Computed values

* CdTe (cadmium telluride), geometry: r2SCAN-rVV10: HSE06, changed by as much as spin-orbit coupling changes the semilocal one calculated VBM–CBM gap 1.31 eV; vs measured: band gap = 1.4 eV (zincblende)
* Na2MnGe2Se6 (I4/mcm): revTPSS lattice constant a 7.798 Å, c-axis lattice parameter 18.961 Å; vs measured: a = 7.772, c = 19.077 Å (153 K, diffraction)
* vacancy-ordered double perovskite cesium hexabromostannate (Fm-3m): r2SCANh calculated VBM–CBM gap 2.53 eV
* NdScO3 (Pnma): optB88-vdW effective isotropic shear modulus μ 84.8 GPa, isotropic modulus of elasticity E 218 GPa, Poisson's ratio (polycrystalline average) 0.283, elastic stiffness c11 276 GPa, elastic stiffness c12 111 GPa, elastic stiffness c13 126 GPa
* BaCuSeF (P4/nmm): r2SCAN V/N 20.4 Å^3/atom
* scheelite-type lead molybdate: revPBE+D3 (remark: D3 may have made this false) high-frequency dielectric constant ε_∞ 5.12
* NaBrO3 (sodium bromate) (P2_13): PBEsol high-frequency dielectric constant ε_∞ 2.86
* Mn2ZnAs2 (P-3m1), on the r2SCAN structure: HSE06 calculated VBM–CBM gap 1.07 eV
* 2H-molybdenum diselenide: PBE0, Reuss's bound, as under hydrostatic pressure compression modulus 3 GPa; vs measured: bulk modulus = 45.7 GPa
* bytízite (Cu3SbSe3), r²SCAN-relaxed geometry: DD-RSH-CAM with spin-orbit coupling calculated minimum direct band gap 1.74 eV
* HgF (mercurous fluoride) (I4/mmm): HSEsol V/N 18.2 Å^3/atom; vs measured: volume = 18.25 Å³/atom (diffraction)
* pyrochlore ytterbium titanate: r2SCAN+D4 spin moment per Yb atom 0.90 μ_B; vs measured: ordered moment = 0.87 μB (for Yb, neutron powder diffraction)
* Mn4Nb2O9 (P-3c1): HSEsol calculated VBM–CBM gap 3.48 eV
* D03-ordered triiron aluminide: r2SCAN0 V/N 12.8 Å^3/atom
* B2 IrAl: B3LYP lattice constant a 3.017 Å; vs measured: a = 2.983 Å (CsCl type)
* bcc tantalum: revTPSS lattice constant a 3.281 Å; vs measured: a = 3.303 Å (293 K, X-ray diffraction)